formula; space group; system; method; remark; result; observed
AuAgIn4; P4/mmm; -; DFT-r2SCAN; -; "lattice constant a 4.666 Å; lattice constant c 6.569 Å"; -
Ca3Al3Si2SbO14; P321; F substituting for O (next to 1 Al and 1 Si), 1 of 42 replaced; DFT-HSE06; -; "lattice constant a 8.029 Å; lattice constant c 4.968 Å; mean distance from the doped site to its 2 nearest neighbours 2.072 Å; change in volume per atom 1.137 %"; -
Sr2ZnAsBi; Cmc21; Se substituting for Bi, 1 in 6; DFT-r2SCAN; -; "lattice constant a 4.430 Å; lattice constant b 18.72 Å; lattice constant c 7.404 Å; mean distance from the doped site to its 2 nearest neighbours 2.546 Å; change in volume per atom -1.318 %"; -
Ti3Ni; Pm-3n; Zn substituting for Ni, 1 of 8 replaced; DFT-r2SCAN; -; "lattice constant a 4.932 Å; mean distance from the doped site to its 12 nearest neighbours 2.802 Å; change in volume per atom 0.928 %"; -
Sr3AlO4H; I4/mcm; -; DFT-r2SCAN; -; "lattice constant a 6.735 Å; lattice constant c 11.17 Å"; a = 6.756, c = 11.157 Å (powder diffraction)
marcasite-type RuN2; -; Cl substituting for N, 1 of 16 replaced; DFT-r2SCAN; -; "lattice constant a 4.119 Å; lattice constant b 4.955 Å; lattice constant c 2.794 Å; mean distance from the doped site to its nearest neighbour 2.133 Å; change in volume per atom 5.872 %"; -
ordered Sc1.5In0.5N; P63/mmc; C substituting for N, 1 of 12 replaced; DFT-r2SCAN; -; "lattice constant a 3.244 Å; lattice constant c 20.11 Å; mean distance from the doped site to its 6 nearest neighbours 2.259 Å; change in volume per atom 0.906 %"; -
Rb2NbCl6; Fm-3m; Te substituting for Cl, 1 of 24 replaced; DFT-r2SCAN; -; "lattice constant a 10.16 Å; mean distance from the doped site to its nearest neighbour 2.554 Å; change in volume per atom 2.864 %"; -
WPdNi6; P4/mmm; In substituting for Pd, 1 in 4; DFT-PBEsol; -; "lattice constant a 3.600 Å; lattice constant c 7.169 Å; mean distance from the doped site to its 12 nearest neighbours 2.596 Å; change in volume per atom 1.001 %"; -
CrMoF6; R-3; Bi substituting for Mo, 1 in 4; DFT-HSE06; -; "lattice constant a 5.268 Å; lattice constant c 13.94 Å; mean distance from the doped site to its 6 nearest neighbours 2.237 Å; change in volume per atom 4.060 %"; -
TiAl3-type Pd3In; -; Re substituting for Pd (site 2 of 2), 1 of 24 replaced; DFT-r2SCAN; -; "lattice constant a 4.080 Å; lattice constant c 7.685 Å; mean distance from the doped site to its 12 nearest neighbours 2.801 Å; change in volume per atom 0.101 %"; -
InGa3Te3Se; P3m1; S substituting for Se, 1 of 4 replaced; r2SCAN+D3(BJ); -; "lattice constant a 4.049 Å; lattice constant c 17.01 Å; mean distance from the doped site to its 3 nearest neighbours 2.552 Å; change in volume per atom -0.622 %"; -
Hf2Ni12P7; P-6; -; DFT-r2SCAN; -; "lattice constant a 8.929 Å; lattice constant c 3.550 Å"; -
Ga5AlP2As4; P3m1; Ge substituting for P (site 2 of 2), 1 of 8 replaced; DFT-r2SCAN; -; "lattice constant a 3.948 Å; lattice constant c 19.61 Å; mean distance from the doped site to its 4 nearest neighbours 2.428 Å; change in volume per atom 0.609 %"; -
Ba5Bi3; P63/mcm; Te substituting for Bi, 1 of 12 replaced; DFT-r2SCAN; -; "lattice constant a 10.23 Å; lattice constant c 8.014 Å; mean distance from the doped site to its 11 nearest neighbours 3.961 Å; change in volume per atom -0.260 %"; -
TiNb3C2P2; P3m1; S substituting for P (next to 3 Nb and 3 Ti), 1 of 8 replaced; DFT-r2SCAN; -; "lattice constant a 3.279 Å; lattice constant c 11.48 Å; mean distance from the doped site to its 6 nearest neighbours 2.563 Å; change in volume per atom -0.015 %"; -
TaIrSi; Pnma; Sc substituting for Ta, 1 of 8 replaced; DFT-r2SCAN; -; "lattice constant a 6.399 Å; lattice constant b 3.811 Å; lattice constant c 7.278 Å; mean distance from the doped site to its 15 nearest neighbours 2.973 Å; change in volume per atom 0.813 %"; -
Pd3AgCu4In4; P3m1; -; DFT-r2SCAN; -; "lattice constant a 4.452 Å; lattice constant c 11.20 Å; density 9.851 g/cm³; mean distance to the nearest neighbour 2.665 Å; mean distance from Cu to its 14 nearest neighbours 2.903 Å"; -
Ga7NP3As3; Cm; Si substituting for P (site 2 of 3), 1 of 9 replaced; DFT-r2SCAN; -; "lattice constant a 6.648 Å; lattice constant b 3.840 Å; lattice constant c 22.14 Å; mean distance from the doped site to its 4 nearest neighbours 2.361 Å; change in volume per atom 0.394 %"; -
A15 V3Sn; -; -; DFT-r2SCAN; -; "lattice constant a 4.935 Å; density 7.503 g/cm³; mean distance to the nearest neighbour 2.540 Å; mean distance from Sn to its 12 nearest neighbours 2.759 Å"; a = 4.99 Å (polycrystal, powder X-ray diffraction)
HfPt3Se5Te3; P3m1; -; r2SCAN+D3(BJ); -; "lattice constant a 3.819 Å; lattice constant c 22.36 Å"; -
Ni3CuAl2; Cmmm; -; DFT-r2SCAN; -; "lattice constant a 3.467 Å; lattice constant b 11.27 Å; lattice constant c 3.520 Å"; -
TiMn2; Fd-3m; -; DFT-r2SCAN; doubtful; lattice constant a 6.799 Å; -
SnGe5; Pmm2; -; DFT-r2SCAN; -; "lattice constant a 4.115 Å; lattice constant b 12.38 Å; lattice constant c 5.839 Å"; -